Computed values

WNbS2Se2 (space group P3m1, trigonal), biaxially strained by +2.4% in the (0001) plane | GFN1-xTB (tight binding) | electronic DOS in a window of about ±0.2 eV centered on the Fermi energy 0.807 states/eV per atom | E(ε) − E(0) 10.61 meV per atom | average in-plane stress (σ_xx + σ_yy)/2 (tensile > 0) 3.733 GPa
ordered Ta0.2Nb0.8N (space group Cm, monoclinic), biaxially strained by +3% in the (001) plane | PET-MAD-S 1.6 (machine-learned potential) | E(ε) − E(0) 35.95 meV per atom | average in-plane stress (σ_xx + σ_yy)/2 (tensile > 0) 17.32 GPa
CuAl2 (space group I4/mmm, tetragonal) | PBEsol | mean atomic volume 14.3 A^3/atom; vs experimental value: CuAl2 (I4/mcm): volume = 14.96 Å³/atom (diffraction)
tetragonal ZrO2 | MACE-MPA-0 (machine-learned potential) (remark: without LO-TO splitting) | ω_max(Γ) 598 cm^-1; vs experimental value: highest zone-centre phonon = 648 cm⁻¹ (tetragonal, powder, Raman spectroscopy)
ordered Ta0.5Nb0.5N (space group Imm2, orthorhombic), lattice parameters set to TaWN2 values | r2SCAN | electronic DOS in a window of about ±0.2 eV centered on the Fermi energy 0.043 states/eV per atom
Nb3MoO8 (space group C222, orthorhombic) | PBEsol | mean atomic volume 11.4 A^3/atom
ordered Sc0.875Ga0.125N (space group P2/m, monoclinic) | PET-OMat-S (machine-learned potential) | bulk modulus 194 GPa
ordered BaCl0.4Br1.6 (space group P4/n, tetragonal) | PET-OMAD-S (machine-learned potential) (remark: without LO-TO splitting) | ω_max(Γ) 178 cm^-1
PdNi3Ge2Si2 (space group Pm) | r2SCAN | electronic DOS in a window of about ±0.2 eV centered on the Fermi energy 0.256 states/eV per atom
Ni2NF (space group P-4m2, tetragonal) | r2SCAN (remark: doubtful) | electronic DOS in a window of about ±0.2 eV centered on the Fermi energy 0.294 states/eV per atom
InAlO3 (space group R3m, rhombohedral), biaxially strained by -0.75% in the (10-10) plane | PBE (remark: without LO-TO splitting) | ω_max(Γ) 642 cm^-1
Ta3AlC2 (space group P6_3/mmc, hexagonal) | PBE | electronic DOS in a window of about ±0.4 eV centered on the Fermi energy 0.203 states/eV per atom
Ti3VSi8 (space group Amm2, orthorhombic) | r2SCAN | largest Ti–ligand distance in the first coordination shell 2.804 angstrom
ordered Cd0.25Zn0.75O (space group Cm, monoclinic) | LDA (remark: doubtful: it includes the strain energy of another functional's geometry) | formation energy per atom -1.49 eV atom⁻¹
Mg2SiGeO6 (space group Cm, monoclinic), under +1.12% shear between [010] and [100] | LDA (remark: doubtful) | m_h* (harmonic average over directions) 5.715 m0
NbCr2ZrP4 (space group Pm, monoclinic), at 6 gigapascals | PBE | net magnetization 0.56 μB per atom
InGa5As3Bi3 (space group P3m1, trigonal) | WC | mean atomic volume 28.5 A^3/atom
InAs (space group P6_3/mmc, hexagonal) | PBEsol (remark: without LO-TO splitting) | ω_max(Γ) 138 cm^-1; vs experimental value: InAs (F-43m): highest zone-centre phonon = 214.8 cm⁻¹
K2SnTe3 (space group Cmce, orthorhombic), biaxially strained by -1.5% in the (010) plane | PBE | lattice constant a 23.04 angstrom | lattice parameter b 8.863 angstrom | c lattice constant 8.696 angstrom | density ρ 4.338 g cm⁻³ | average distance from each atom to its closest neighbor 3.046 angstrom | minimum first-shell distance around Sn 2.770 angstrom; vs experimental value: K2SnTe3 (Cmce): a = 23.151, b = 8.628, c = 8.654 Å (170 K, diffraction, on the paper's own axes)
HfNb2N3 (space group I4/mmm, tetragonal), biaxially strained by +1% in the (110) plane | PBEsol | mean atomic volume 11.0 A^3/atom
TlGaSe2, sheet | HSE06@PBE | theoretical energy band gap 1.56 eV
Si4C3Ge (space group Cm, monoclinic) | optB88-vdW | formation energy per atom 0.60 eV atom⁻¹
ScSbSe2Te (space group R3m, rhombohedral), biaxially strained by +1.6% in the (0001) plane | PBE+D3(BJ) | lattice constant a 4.041 angstrom | c lattice constant 57.04 angstrom | density ρ 5.585 g cm⁻³ | average distance from each atom to its closest neighbor 2.830 angstrom | minimum first-shell distance around Se 2.652 angstrom | largest Se–ligand distance in the first coordination shell 2.980 angstrom
NiO (space group P4/nmm, tetragonal), lattice parameters set to SnO values | rev-vdW-DF2 | electronic DOS in a window of about ±0.4 eV centered on the Fermi energy 0.909 states/eV per atom | spin polarization ratio near the Fermi energy -43.06 % | maximum local spin moment 0.880 Bohr magnetons; vs experimental value: unstrained NiO (Fm-3m): ordered moment = 1.77 μB (for Ni)
LuLaRu6Si4 (space group P6/mmm, hexagonal), at 1.5 gigapascals | revTPSS | electronic DOS in a window of about ±0.4 eV centered on the Fermi energy 0.801 states/eV per atom
rutile VO2 (space group P42/mnm) | LDA | electronic DOS in a window of about ±0.2 eV centered on the Fermi energy 0.768 states/eV per atom
ZrCl4 (space group P2/c), at 4 GPa | r2SCAN+D3(BJ) | largest Zr–ligand distance in the first coordination shell 2.632 angstrom | relative volume change -14.92 %
Ga3Te (space group Fm-3m) | PET-OMat-S (machine-learned potential) | formation energy per atom 0.12 eV atom⁻¹
Ti4AlC2Sn (space group P-6m2, hexagonal) | PBE | mean atomic volume 14.6 A^3/atom
TiSiN2O (space group Cc) | PBE | VRH shear modulus G 45.67 GPa | E_Hill 120.6 GPa | ν (Hill average) 0.321 | aggregate compressional wave velocity V_P 7.909 km s⁻¹ | polycrystalline transverse sound velocity 4.062 km s⁻¹
LaScO3 (space group P3m1, trigonal) | rSCAN | effective mass of electrons 1.01 m0
hcp Mg, biaxially strained by -2% in the (0001) plane | PBE (remark: without LO-TO splitting) | ω_max(Γ) 258 cm^-1; vs experimental value: unstrained Mg (hcp, P63/mmc): highest zone-centre phonon = 7.23 THz (290 K, Γ3+ mode, from force-constant fit to measured phonon data)